First-principles data

vdW-DF-cx gives Ag5IO6 in R-3c a cell length a of 5.841 angstrom and a c lattice constant of 32.781 angstrom. In the lab, it shows a = 5.937, c = 32.147 Å (diffraction).

r2SCANh predicts that the zirconium germanide Zr5Ge3 in P63/mcm has a cell length a of 8.079 angstrom and a c lattice constant of 5.590 angstrom. As measured, it has a = 7.99, c = 5.59 Å (D8_8).